Calculated properties

With PBE+D3(BJ), we obtain for Au2AgIn2 in P3m1 (at 4 GPa) a lattice constant a of 3.007 Å, a lattice constant c of 24.60 Å, a density of 12.61 g/cm³, a mean distance to the nearest neighbour of 2.916 Å, a shortest distance from Au to its first shell of neighbours of 2.827 Å and a longest distance from Au to its first shell of neighbours of 3.017 Å.

Experiment gives As (R-3m) a bulk modulus of 41.2 GPa (single crystal, single-crystal X-ray diffraction in helium at room temperature). Calculations on simple cubic arsenic with r2SCAN yield a bulk modulus of 90 GPa.

With r2SCAN, we obtain for K2CdZnSb2 in P-6m2, hexagonal an energy of formation of -0.49 eV per atom.

With LDA, we obtain for Sn3SSe2 in Immm (remark: without LO-TO splitting) a top optical phonon of 175 cm⁻¹.

With PET-OMat-S (machine-learned potential), we obtain for CsCu4As3 in P4/mmm, tetragonal a shear modulus (Hill average) of 17.44 GPa, a Young's modulus (Hill average) of 45.25 GPa, an elastic constant C11 of 72.07 GPa, an elastic constant C12 of 17.54 GPa, an elastic constant C13 of 28.18 GPa and an elastic constant C33 of 46.35 GPa.

With PBE+D3(BJ), we obtain for W4S7Se in P3m1, trigonal (+1.6% biaxial strain in the (0001) plane) a lowest optical phonon at the zone centre (negative if imaginary) of 18.90 cm⁻¹.

In experiments on Ge (Fd-3m) at ambient pressure, the volume is 22.63 Å³/atom (diffraction). With LAK, we obtain for germanium in Pm-3m, cubic (at 10 GPa) a volume of 17.9 Å³ per atom.

With r2SCAN, we obtain for Pb3HfTi2O9 in Pmm2, orthorhombic (remark: doubtful) a mean electron mass of 1.29 electron masses.